Computed values

rhombohedral BeHgZn2Se4 (space group R3m, no. 160), +1% uniaxial strain parallel to [0001] by PET-OMat-S+D3(BJ) (machine-learned potential) => energy relative to the unstrained cell 0.730 meV/atom, uniaxial stress, positive in tension 1.021 GPa
monoclinic TiCr2S6 (space group C2/m, no. 12), -1.5% uniaxial strain parallel to [010] by DFT-HSE06 => density of states within about 0.2 eV of the Fermi level 0.290 states/eV per atom, spin polarisation near the Fermi level 35.82 %, largest spin moment on one atom 2.795 μB
orthorhombic TiVCu (space group Cmmm, no. 65) by DFT-PBEsol (remark: without LO-TO splitting) => top optical phonon 324 cm⁻¹
monoclinic Au7Al3 (space group C2/m, no. 12), using the Pd7Al3 cell parameters by DFT-HSE06 => density of states within about 0.2 eV of the Fermi level 0.193 states/eV per atom
tetragonal MoWSi4 (space group P4/nmm, no. 129), biaxial ε∥ = +1%, (001) plane by r²SCAN+rVV10 => density of states within about 0.4 eV of the Fermi level 0.090 states/eV per atom
orthorhombic Hf2ZrTiN4 (space group Pmmm, no. 47) by DFT-PBEsol => density of states within about 0.2 eV of the Fermi level 0.355 states/eV per atom, shear modulus (Hill average) 172.0 GPa, Young's modulus (Hill average) 428.1 GPa, Poisson's ratio (Hill average) 0.245, longitudinal speed of sound in a polycrystal 6.999 km/s, transverse speed of sound in a polycrystal 4.069 km/s
tetragonal SrPtSn3 (space group I4mm, no. 107) by DFT-PBEsol (remark: without LO-TO splitting) => top optical phonon 187 cm⁻¹
Y3IrCuNiAl3 (space group P-62m) by PET-OMat-S (machine-learned potential) => energy of formation -0.66 eV per atom
Ta3TiC2Pb2 (space group P3m1) by rMS-RPBEl => volume 16.1 Å³ per atom
monoclinic Cd3S2Te (space group Cm, no. 8), P1 ordered phase by DFT-HSE06 => calculated band gap 1.38 eV
tetragonal Au3Mg4 (space group I4/mmm, no. 139) by PET-OMat-S (machine-learned potential) => volume 18.6 Å³ per atom
Hf6ZnBi2 (space group P-62m) by DFT-HSE06 (remark: without LO-TO splitting) => top optical phonon 260 cm⁻¹
NbMo3Co3 (space group P-6m2), -1.5% uniaxial strain along [11-20] by DFT-HSE06 => calculated band gap 0.00 eV
cubic Rb2MnFeC6N6 (space group Fm-3m, no. 225) by DFT-r2SCAN => density of states within about 0.4 eV of the Fermi level 0.258 states/eV per atom, spin polarisation near the Fermi level -99.98 %, largest spin moment on one atom 1.006 μB
Nb2SiC (space group P63/mmc), +2% biaxial strain in the (0001) plane by DFT-r2SCAN => density of states within about 0.2 eV of the Fermi level 0.315 states/eV per atom, energy relative to the unstrained cell 8.869 meV/atom, mean in-plane stress, positive in tension 5.243 GPa
rhombohedral Ag8In3Sb (space group R3m, no. 160) by PET-MAD-S 1.6 (machine-learned potential) => energy of formation 0.07 eV per atom
monoclinic Pd5Zn (space group C2/m, no. 12) by DFT-PBEsol => volume 14.3 Å³ per atom
trigonal Nb3WC2N2 (space group P3m1, no. 156) by WC => density of states within about 0.2 eV of the Fermi level 0.257 states/eV per atom
orthorhombic RuCo4Ni3 (space group Pmm2, no. 25) by DFT-r2SCAN (remark: doubtful) => shear modulus (Hill average) 87.16 GPa, Young's modulus (Hill average) 230.6 GPa, Poisson's ratio (Hill average) 0.323, longitudinal speed of sound in a polycrystal 5.908 km/s, transverse speed of sound in a polycrystal 3.022 km/s, elastic Debye temperature 451.1 K
tetragonal Ni7Ir (space group P4/mmm, no. 123) by MGGAC => calculated band gap 0.00 eV
orthorhombic Mn5V3 (space group Cmmm, no. 65) by MACE-MPA-0 (machine-learned potential) => energy of formation -0.22 eV per atom
rhombohedral RuCo3Ag (space group R3m, no. 160), using the RuCo3Cu cell parameters by DFT-r2SCAN => density of states within about 0.2 eV of the Fermi level 0.887 states/eV per atom, spin polarisation near the Fermi level -38.20 %, largest spin moment on one atom 1.867 μB
orthorhombic LuTaO4 (space group Cmc2_1, no. 36), +3% uniaxial strain parallel to [001] by DFT-r2SCAN => longest distance from Ta to its first shell of neighbours 2.166 Å, mean transverse strain -0.651 %
orthorhombic TiRuAs2O8 (space group Amm2, no. 38) by DFT-PBEsol => calculated band gap 0.00 eV
tetragonal V3Ta5 (space group P4/mmm, no. 123), biaxial ε∥ = -1%, (001) plane by DFT-r2SCAN => lattice constant a 3.155 Å, lattice constant c 13.03 Å, density 13.55 g/cm³, mean distance to the nearest neighbour 2.719 Å, shortest distance from V to its first shell of neighbours 2.710 Å, longest distance from V to its first shell of neighbours 2.744 Å
monoclinic CrNb4 (space group C2/m, no. 12) by DFT-HSE06 => density of states within about 0.2 eV of the Fermi level 0.791 states/eV per atom
rhombohedral Ru2Sb3 (space group R-3c, no. 167), using the Fe2Sb3 cell parameters by DFT-HSE06 => calculated band gap 0.00 eV
monoclinic HfTiSiGe (space group P2_1/m, no. 11), (001) biaxial strain, ε∥ = +2.4%, ε⊥ = 0 by DFT-r2SCAN (remark: doubtful) => energy relative to the unstrained cell 19.24 meV/atom
monoclinic MgVF6 (space group C2/m, no. 12), biaxial ε∥ = -1%, (100) plane by DFT-HSE06 => largest spin moment on one atom 0.822 μB, energy relative to the unstrained cell 0.779 meV/atom, mean in-plane stress, positive in tension -0.682 GPa
CuHgF5 (space group C2/m) by DFT-PBEsol => volume 13.7 Å³ per atom
monoclinic Ba5SnS6 (space group C2/m, no. 12), biaxial ε∥ = -1.5%, (100) plane by DFT-PBEsol => volume 30.0 Å³ per atom
cubic UAs (space group Fm-3m, no. 225) by SevenNet-l3i5 (machine-learned potential) => bulk modulus 91 GPa [expt.: bulk modulus 98 GPa (high-pressure X-ray diffraction)]